Computed values

Crystal & Space group & measured & Method & Remark & Atomic volume [Å3/atom] \\
\hline
ordered Sn0.5Ge1.5C & #156 & - & PET-MAD-S 1.6 (machine-learned potential) & - & 16.8 \\
ordered Sc2Te1.75Se1.25 & #1 & - & HSE06 & - & 27.7 \\
Pd4Pt4In & I4/mmm & - & r²SCAN & - & 15.5 \\
Pt4PdCu4 & #139 & - & PET-OMAD-S (machine-learned potential) & - & 13.5 \\
In3Al2N4As & #8 & - & PET-OMAD-S (machine-learned potential) & - & 15.6 \\
chalcopyrite ZnSiAs2 & - & - & PET-OMat-S (machine-learned potential) & - & 22.2 \\
Ba2AlSiP & P21/m & - & PBEsol & - & 31.3 \\
AlB2 & P6/mmm & - & r²SCAN & - & 8.5 \\
NbPt3 & #59 & NbPt3 (P21/m): volume 15.35 Å³/atom (diffraction) & r²SCAN & - & 15.7 \\
Mn3V9Si4 & #221 & - & PBEsol & - & 12.1 \\
Cs2RbI3Br6 & #12 & - & PBEsol & - & 37.9 \\
Li3LaAg2Au2 & C2/m & - & PBEsol & - & 18.5 \\
MnCu3Al6 & #156 & - & r²SCAN & - & 14.7 \\
TaTiMoAl8Ni & #156 & - & PBEsol & - & 14.9 \\
Ba2CdTeO6 & #225 & - & r²SCAN & - & 14.7 \\
Fe3Ni2 & #53 & - & PET-OMat-S (machine-learned potential) & - & 11.4 \\
Au4AgIn & #12 & - & PET-MAD-S 1.6 (machine-learned potential) & - & 18.3 \\
LiI & Fm-3m & volume 27.00 Å³/atom (diffraction) & PBEsol & - & 25.9 \\
SrFe2ZrO6 & #31 & - & rigid-ion Morse (force field) & not the ground state & 11.2 \\
Y3BiO4Se2 & #38 & - & SevenNet-l3i5 (machine-learned potential) & - & 18.4 \\
Cs2K2Na4TeSe3 & Pm & - & MACE-MPA-0 (machine-learned potential) & - & 33.8 \\
ordered Y2Se1.5S0.5Te & #5 & - & PET-OMAD-S (machine-learned potential) & - & 30.3 \\
Rb2In3 & #139 & - & HSE06 & - & 38.6 \\
AlGa3NPAs2 & Cm & - & GFN1-xTB (tight binding) & - & 19.8 \\